Calculated properties

BeHg2Te4Zn in R3m, rhombohedral, +1.2% biaxial strain in the (10-10) plane by PBEsol -> volume per atom 30 Å^3/atom
As2SSc3 in Immm, orthorhombic by HSE06 -> volume per atom 19 Å^3/atom
PbSe2 in I4/mcm, tetragonal, -1.5% uniaxial strain along [100] by sX-LDA -> volume per atom 26 Å^3/atom
rock salt OSr in Fm-3m, cubic by r2SCAN -> volume per atom 17 Å^3/atom; vs expt.: volume = 17.18 Å³/atom (diffraction)
ordered Sc0.25Al0.75N in Amm2, orthorhombic by PBEsol -> volume per atom 11 Å^3/atom
BaCa2Mg in Fm-3m, cubic by LDA+SOC -> volume per atom 35 Å^3/atom
ordered In0.5Ga0.25Al0.25P in P3m1, trigonal by GAM -> volume per atom 23 Å^3/atom
ordered CdSiP0.5As1.5 in C2, monoclinic by r²SCAN+SOC -> volume per atom 23 Å^3/atom
RhNiCu in P4mm by PBEsol -> volume per atom 12 Å^3/atom
Sr2LaCu in P4mm by r2SCAN -> volume per atom 37 Å^3/atom
Bi2SnTe4 in R-3m, rhombohedral by LDA -> volume per atom 32 Å^3/atom
Pt2RhSc in P4/mmm, tetragonal, -2% uniaxial strain along [100] by optB88-vdW -> volume per atom 16 Å^3/atom
alpha-O5V2 in Pmmn, orthorhombic, +3% uniaxial strain along [010] by r2SCAN -> volume per atom 13 Å^3/atom; vs expt.: unstrained O5V2 (Pmmn): volume = 12.80 Å³/atom (292 K, diffraction)
Cs2PdS2 in Immm, orthorhombic by SCAN -> volume per atom 29 Å^3/atom
SiTiZr in P4/nmm, tetragonal by r²SCAN-L -> volume per atom 18 Å^3/atom
ordered CdGe0.5Si0.5As2 in I-4, tetragonal, at 3 GPa by PBEsol -> volume per atom 23 Å^3/atom
La6N2Se3S in C2 by r2SCAN -> volume per atom 25 Å^3/atom
Al2RhRu2Ti in Cmmm, orthorhombic by r²SCAN+rVV10 -> volume per atom 14 Å^3/atom
MnSiO3 in R-3, -0.8% biaxial strain in the (0001) plane by HSE06 -> volume per atom 9 Å^3/atom; vs expt.: unstrained MnSiO3 (P-1): volume = 11.60 Å³/atom (diffraction)
BeSe3Te2Zn4 in Imm2, orthorhombic by PBEsol -> volume per atom 23 Å^3/atom
ordered GeZr0.5Ti0.5O4 in Imm2, orthorhombic by HSE06 -> volume per atom 10 Å^3/atom
TiWInC in P63mc by HSE06 -> volume per atom 14 Å^3/atom
ordered Sc0.25Ga0.25Al0.5N in Cmmm, orthorhombic, -1.5% uniaxial strain along [100] by PBEsol -> volume per atom 9 Å^3/atom
orthorhombic GePt, +1.5% biaxial strain in the (100) plane by r2SCAN -> volume per atom 17 Å^3/atom; vs expt.: unstrained GePt (Pnma): volume = 16.08 Å³/atom (diffraction)